DFT results

Calculations on substitutional Ag on the Cu site (Ag_Cu) in Cd1 Cu2 Se2 Sn1 Te2 [Fmm2] (1 in 8) with rev-vdW-DF2 yield a DOS near EF (about ±0.4 eV) of 0.164 states/eV per atom. Calculations on a neutral Si vacancy (V_Si) in Ni3 Si2 Zn1 [P6/mmm] (36-atom cell, from the pure elements) with PET-MAD-S 1.6 (machine-learned potential) yield a defect formation energy of 2.69 eV. With HISS, we obtain for substitutional Sn on the vanadium site (Sn_V) in 1T-VS₂ (1 in 9) (remark: doubtful) a total spin moment per cell of 8 μB. Calculations on a sheet of ZnBi2F12 [P-1] (1 layer) with HISS+SOC yield an E_vac − E_VBM of 12.97 eV. Calculations on Rh1 S4 Ti2 [C2/m] with DFT (r2SCAN) yield a computed bandgap energy of 0.00 eV. With DFT (r2SCAN), we obtain for a neutral Cu vacancy (V_Cu) in Ba1 Cu1 O2 [P3₁21] (36-atom cell, from the pure elements) a defect formation energy of 1.58 eV. With DFT (r2SCAN), we obtain for neutral antisite Si on the Ge sublattice (Si_Ge) (site 8 of 9) in Ge9 Si2 Sn1 [Cm] (36-atom cell) a mean outward relaxation of the nearest neighbours around the defect of -0.041 Å and a largest atomic shift in the host crystal of 0.045 Å. With BLYP, we obtain for substitutional F on the O site (F_O) in Bi1 O1 Se1 [I4/mmm] (1 in 10) a computed width of the largest electronic gap close to EF of 0.374 eV and a computed energy gap between occupied and unoccupied states of 0.000 eV. With r2SCAN-L, we obtain for O2 Si1 [P6₃22] a volume per atom of 15.5 Å^3/atom. Experiment gives O2 Si1 (P3221) a volume of 12.54 Å³/atom (diffraction). With MEAM (force field), we obtain for Co5 Fe3 [I4/mmm] (remark: doubtful: it relaxed to a cell whose proportions differ from the given one's by over 8%) a bulk elastic modulus of 213 GPa. Calculations on Al2 Pr1 Si2 [P3̄m1] with DFT-PBEsol yield a volume per atom of 20.3 Å^3/atom. Calculations on the (010) surface of ordered Ga₀.₄Al₀.₆P₀.₈As₀.₂ [Imm2] (7.8 Å film) with rSCAN yield a CBM depth below vacuum of 4.26 eV. Calculations on a neutral Si vacancy in Cu3Si2 [R-3m] (35-atom cell) with DFT-PBEsol yield a DOS near EF (about ±0.4 eV) of 0.310 states/eV per atom. Calculations on Sr substituting for Ca in CaGa4 [I4/mmm] (1 in 9) with PET-OMat-S (machine-learned potential) yield a substitution energy of -0.24 eV. With r2SCAN+D3(BJ)-ATM, we obtain for Ca1 P4 [P2₁/c] a direction-averaged hole mass mh (harmonic mean) of 0.569 m0. With DFT (r2SCAN), we obtain for a neutral H interstitial (Hᵢ) in Ga1 Ti1 [P1̄] (32-atom cell) a DOS near EF (about ±0.4 eV) of 0.670 states/eV per atom. Calculations on Ag1 Co4 Ta1 [F4̄3m] with DFT (r2SCAN) yield an a of 6.739 Å. With MACE-MPA-0 (machine-learned potential), we obtain for substitutional Si on the Ge site (Si_Ge) (site 1 of 2) in Al2 Ge2 O7 [P2₁/m] (1 in 8) a substitution energy of -3.14 eV. With HSEsol, we obtain for the (100) surface of ordered FrBr₀.₈I₀.₂ [Immm] (7.9 Å film) a CBM depth below vacuum of 1.70 eV. Calculations on the (100) surface of Al1 Cu1 Pd2 [I4/mmm] (12.0 Å film) with MS0 yield a work function of 4.59 eV. With SCAN+rVV10, we obtain for Ir4 La3 P4 [Immm] a DOS near EF (about ±0.4 eV) of 0.337 states/eV per atom. With HSE12, we obtain for the (110) surface of B1 Ga1 Ta4 [P4/mcc] (8.5 Å film) (remark: doubtful: it includes the strain energy of another functional's geometry) a surface energy per unit area of 3.16 J/m^2. With hybrid DFT (HSE06), we obtain for substitutional Nb on the Cd site (Nb_Cd) in stannite-type Cu₂CdSnS₄ (1 in 4) a computed energy gap between occupied and unoccupied states of 0.000 eV. Calculations on N4 Sc2 Sn1 Zn1 [Pm] with DFT (r2SCAN) yield an a of 5.332 Å, a b of 3.470 Å and a lattice parameter c of 6.027 Å.